{"formula": "LaBaO₂Br", "sg": "I4mm, tetragonal", "xc": "revTPSS", "formation energy from the elements [eV per atom]": -2.95}
{"formula": "RbZnBi", "sg": "P4/nmm", "case": "on the lattice of KZnBi", "xc": "HSE06 hybrid DFT", "calculated band gap Eg [eV]": 0.00}
{"formula": "PbH₃BrClF", "sg": "Pnma, orthorhombic", "case": "at a pressure of 4 GPa", "xc": "rVV10", "orientationally averaged effective hole mass (harmonic average) [m_e]": 0.921}
{"formula": "ordered Zr₀.₂Ti₀.₈N", "sg": "I4/mmm, tetragonal", "xc": "SevenNet-0 (machine-learned potential)", "remark": "without LO-TO splitting", "highest optical phonon frequency at Γ [1/cm]": 573}
{"formula": "RbInI₄O₁₂", "sg": "C2, monoclinic", "xc": "DFT-LDA", "remark": "doubtful: it includes the strain energy of another functional's geometry", "formation energy from the elements [eV per atom]": -0.70}
{"formula": "Zn₄InPbSi₂As₈", "sg": "Amm2, orthorhombic", "case": "uniaxial strain ε = -1% along [010]", "xc": "GAM", "atomic volume [Å³ per atom]": 25.3}
{"formula": "MgNb₂O₅", "sg": "Cmcm, orthorhombic", "xc": "HSE06 hybrid DFT", "calculated band gap Eg [eV]": 1.08}
{"formula": "ordered AgTe₀.₂₅Se₀.₂₅S₁.₅", "sg": "P1, triclinic", "xc": "GGA-PBEsol", "calculated minimum direct band gap [eV]": 0.942}
{"formula": "C₃Se₂", "sg": "Cmce, orthorhombic", "xc": "r2SCAN meta-GGA", "remark": "doubtful: it includes the strain energy of another functional's geometry", "formation energy from the elements [eV per atom]": 0.78}
{"formula": "CoWSb₂", "sg": "P6₃/mmc, hexagonal", "xc": "PET-OMat-S (machine-learned potential)", "arithmetic mean of the Voigt and Reuss shear moduli [GPa]": 52.15, "Hill Young's modulus EH [GPa]": 138.5, "C11 [GPa]": 165.8, "C12 [GPa]": 98.69, "C13 [GPa]": 125.3, "C33 [GPa]": 200.8}
{"formula": "La₄RhCu₃", "sg": "Pmm2, orthorhombic", "xc": "GGA-PBEsol", "formation energy from the elements [eV per atom]": -0.27}
{"formula": "stillwellite-type PbBPO₅", "case": "biaxial ε∥ = +2.4%, (101̄0) plane", "experiment": "unstrained PbBPO5 (P3121): volume = 11.55 Å³/atom (diffraction)", "xc": "GGA-PBEsol", "atomic volume [Å³ per atom]": 12.2}
{"formula": "SnS₂", "sg": "Fd3̄m, cubic", "case": "at a pressure of 2 GPa", "xc": "GLLB-SC", "orientationally averaged effective hole mass (harmonic average) [m_e]": 0.848}
{"formula": "C6N4", "sg": "Pm-3m", "xc": "r²SCAN+D3(BJ)", "bulk modulus [GPa]": 393}
{"formula": "Au2HgSiSSe3", "sg": "Cm", "xc": "HSE06 hybrid DFT", "density [g/cc]": 7.099, "average nearest-neighbor distance [Å]": 2.311, "unit cell dimension a [Å]": 8.952, "lattice constant b [Å]": 7.880, "c lattice constant [Å]": 7.317, "conventional unit cell angle β [°]": 126.1}
{"formula": "C₉H₅N", "sg": "P1̄, triclinic", "case": "at a pressure of 1 GPa", "experiment": "C9H5N (P-1) at ambient pressure: volume = 11.28 Å³/atom (120 K, diffraction)", "xc": "PET-MAD-S 1.6+D3(BJ) (machine-learned potential)", "atomic volume [Å³ per atom]": 10.1}
{"formula": "Hg₃BeSTe₃", "sg": "R3m, rhombohedral", "xc": "GGA-PBEsol", "arithmetic mean of the Voigt and Reuss shear moduli [GPa]": 15.76, "Hill Young's modulus EH [GPa]": 42.61, "C11 [GPa]": 68.68, "C12 [GPa]": 34.78, "C13 [GPa]": 34.46, "C33 [GPa]": 90.35}
{"formula": "SmFeGe", "sg": "P4/nmm, tetragonal", "xc": "PET-OMat-S (machine-learned potential)", "arithmetic mean of the Voigt and Reuss shear moduli [GPa]": 35.88, "Hill Young's modulus EH [GPa]": 93.03, "C11 [GPa]": 154.2, "C12 [GPa]": 42.50, "C13 [GPa]": 59.36, "C33 [GPa]": 80.64}
{"formula": "Sr₄PdCuZn₂", "sg": "P6̄m2, hexagonal", "case": "in the Ba₄PdCuZn₂ lattice", "xc": "HSE06+D3(BJ)", "D(E) averaged from about 0.2 eV below to about 0.2 eV above EF [states/eV per atom]": 0.646}
{"formula": "Sr₂ZrSnO₆", "sg": "Pmm2, orthorhombic", "xc": "SevenNet-l3i5 (machine-learned potential)", "softest optical mode frequency at q = 0 (negative if unstable) [1/cm]": 25.48}
{"formula": "Mn₄Ni₅", "sg": "I4/mmm, tetragonal", "xc": "LDA (VWN)", "remark": "not the ground state", "D(E) averaged from about 0.2 eV below to about 0.2 eV above EF [states/eV per atom]": 1.132, "spin polarization around the Fermi energy [%]": 42.30, "maximum local spin moment [μ_B]": 2.677}
{"formula": "PtAu5", "sg": "P2/m", "xc": "GGA-PBEsol", "average of the 12 shortest interatomic distances from the Pt site [Å]": 2.871}
{"formula": "full-Heusler MnNi₂Sb", "case": "uniaxial strain ε = +2% along [001]", "experiment": "unstrained MnNi2Sb (Fm-3m): volume = 13.50 Å³/atom (diffraction)", "xc": "GGA-PBEsol", "atomic volume [Å³ per atom]": 13.3}
{"formula": "La3Cu4In4", "sg": "I-43m", "xc": "GGA-PBEsol", "D(E) averaged from about 0.4 eV below to about 0.4 eV above EF [states/eV per atom]": 0.519}